First-principles data

## CsSmTiS$_4$ [P2$_1$/m]
r2SCAN+rVV10 results
first-neighbor distance r(Ti–S): 2.21 Å
first-neighbor distance r(Sm–S): 2.84 Å
first-neighbor distance r(Cs–S): 3.40 Å

## ZrRhGa [Pnma]
DFT-r2SCAN results
principal component of the electric field gradient at the zirconium site: -4.41 ×10²¹ V/m²
asymmetry parameter of the electric field gradient at Zr: 0.47
absolute value of eQV_zz/h at the zirconium nucleus: 18.8 MHz
max. NQR freq. (Zr): 5.41 MHz
principal component of the electric field gradient at the rhodium site: -5.25 ×10²¹ V/m²
asymmetry parameter of the electric field gradient at Rh: 0.88

## Mg$_2$NiIn [P4/mmm]
DFT-r2SCAN results
mean Bader basin volume V$_{Bader}$ of Mg: 6.4 Å³
mean Bader basin volume V$_{Bader}$ of Ni: 27.5 Å³
mean Bader basin volume V$_{Bader}$ of In: 31.6 Å³

## BaSn$_2$Bi$_2$ [R$\bar{3}$m]
r2SCAN+rVV10 results
solar absorptivity of the opaque material: 43 %
luminous transmittance T$_{lum}$ for a 10 nm thin film: 11 %
width of the energy range where the principal components of Re ε differ in sign: 0.00 eV
avg. Im ε$_{inter}$ for λ from 800 to 2500 nm: 21

## Ni$_{12}$Cu$_2$Si$_7$ [P$\bar{6}$]
DFT-r2SCAN results
g(E$_F$): 0.33 per eV per atom

## Ba$_2$NdMoO$_6$ [C2/m]
r2SCAN+U results
volume per atom: 15.7 Å³ per atom
lab value: Ba2NdMoO6 (P-1): volume 15.36 Å³/atom (diffraction)

## Ti$_4$PdZn$_5$ [P4/mmm]
DFT-r2SCAN results
ΔH$_f$: -0.29 eV/atom

## Mg$_3$Rh$_3$Sn [R$\bar{3}$m]
DFT-r2SCAN results
number of electrons in occupied 4d states per Rh atom: 8.8
mean energy of the filled rhodium 4d states measured from the Fermi level: -2.31 eV
number of electrons in occupied 5s states per Sn atom: 1.4
mean energy of the filled tin 5s states measured from the Fermi level: -8.26 eV
number of electrons in occupied 5p states per Sn atom: 3.0
mean energy of the filled tin 5p states measured from the Fermi level: -3.60 eV

## Ca2AuZn2P3 [P63/mmc]
DFT-r2SCAN results
elastic tensor component C$_{11}$: 154 GPa
elastic tensor component C$_{12}$: 67.4 GPa
elastic tensor component C$_{13}$: 35.1 GPa
elastic tensor component C$_{33}$: 116 GPa
elastic tensor component C$_{44}$: 36.2 GPa

## Mg2Ni [I4/mcm]
DFT-r2SCAN results
principal component of the electric field gradient at the magnesium site: -2.03 ×10²¹ V/m²
asymmetry parameter of the electric field gradient at Mg: 0.65
absolute value of eQV_zz/h at the magnesium nucleus: 9.78 MHz
max. NQR freq. (Mg): 2.74 MHz
principal component of the electric field gradient at the nickel site: -5.28 ×10²¹ V/m²
asymmetry parameter of the electric field gradient at Ni: 0.00

## La4BiTe2Se [P2/m]
r2SCAN+rVV10 results
lightness (L*): 57
CIELAB a*: -2
b*: -4
C* (CIELAB color): 4

## CsGeIBr$_2$ [P4/mmm]
r2SCAN+rVV10 results
absolute value of eQV_zz/h at the germanium nucleus: 12.7 MHz
max. NQR freq. (Ge): 2.12 MHz
principal component of the electric field gradient at the iodine site: 46.2 ×10²¹ V/m²
asymmetry parameter of the electric field gradient at I: 0.00
absolute value of eQV_zz/h at the iodine nucleus: 769 MHz
max. NQR freq. (I): 231 MHz

## lead manganese tungstate [Pnma, No. 62]
r2SCAN+U results
first-neighbor distance r(W–O): 1.80 Å
first-neighbor distance r(Mn–O): 2.13 Å
first-neighbor distance r(Pb–O): 2.38 Å

## HfZrCTe [R3m]
DFT-r2SCAN results
mean Bader basin volume V$_{Bader}$ of Hf: 13.2 Å³
mean Bader basin volume V$_{Bader}$ of Zr: 14.4 Å³
mean Bader basin volume V$_{Bader}$ of C: 15.5 Å³
mean Bader basin volume V$_{Bader}$ of Te: 28.3 Å³

## BaNpMoO$_6$ [P312]
r2SCAN shifted to the HSE06 gap results
calculated onset energy in excess of the band gap E$_g$: 0.02 eV
absorption threshold for vertical transitions at α = 10 μm⁻¹: 2.43 eV
direct optical absorption coefficient α at λ = 589 nm: 0.00 per μm
ideal PCE at 0.5 μm absorber thickness (direct transitions only): 12.3 %

## KFe$_2$(PO$_4$)$_2$ [P2$_1$/c]
r2SCAN+U shifted to the HSE06 gap results
n(0): 1.77
electronic contribution to the dielectric constant: 3.14
n at 589 nm: 1.83
static electronic birefringence: 0.042
birefringence (λ = 589 nm): 0.024
absorption threshold for vertical transitions at α = 1 μm⁻¹: 1.74 eV